Calculated properties

According to GGA-PBEsol, Ag1 Al1 S1 Te1 (C2) (I212121-ordered) has an atomic volume of 25 Å³ per atom.

At the HSE12 level, Ge1 Si5 Ti3 (C2) shows an atomic volume of 14 Å³ per atom.

According to SevenNet-l3i5 (machine-learned potential), Pd1 Sb2 Y1 (P4/nmm) has an atomic volume of 24 Å³ per atom.

According to GGA-PBEsol, MoIr3 (P63/mmc) has an atomic volume of 14 Å³ per atom. Experimentally, MoIr3 (P63/mmc) has a volume of 14.29 Å³/atom (diffraction).

According to GGA-PBEsol, Cr2FePtNi2 (P4mm) has an atomic volume of 12 Å³ per atom.

According to GGA-PBEsol, Co8 Ni1 Pt1 (P3m1) has an atomic volume of 11 Å³ per atom.

At the GGA-PBEsol level, Ga2 Y1 (P6/mmm) shows an atomic volume of 20 Å³ per atom. Measurements on Ga2 Y1 (P6/mmm) find a volume of 21.10 Å³/atom (diffraction).

At the MACE-MPA-0 (machine-learned potential) level, Cr1 N4 Nb1 V2 (C2/m) shows an atomic volume of 9 Å³ per atom.

At the PET-MAD-S 1.6 (machine-learned potential) level, Co1 Ni2 Pd1 Si4 (Pm) (+3% (001) biaxial strain) shows an atomic volume of 13 Å³ per atom.

At the EAM (force field) level, Mo6 Ta1 (Fmmm) shows an atomic volume of 16 Å³ per atom.

At the EAM (force field) level, Cu1 Ni4 Pt3 (I4/mmm) shows an atomic volume of 12 Å³ per atom.

According to CHGNet 0.3.0 (machine-learned potential), Pt8 S7 Se1 (P1) (uniaxially strained by +0.8% along [010]) has an atomic volume of 18 Å³ per atom.

At the GGA-PBEsol level, B3 Cr5 (I4/mcm) (-0.75% (001) biaxial strain) shows an atomic volume of 9 Å³ per atom. In the lab, unstrained B3 Cr5 (I4/mcm) shows a volume of 9.18 Å³/atom (diffraction).

According to rigid-ion Morse (force field), Ba1 O6 Sr1 Zr2 (R3m) (remark: doubtful) has an atomic volume of 15 Å³ per atom.

At the GFN1-xTB (tight binding) level, SnGe11 (C222) (-1.5% biaxial strain in the (010) plane) shows an atomic volume of 25 Å³ per atom.

According to GGA-PBEsol, chalcopyrite CdGeAs2 (-1.5% (110) biaxial strain) has an atomic volume of 25 Å³ per atom.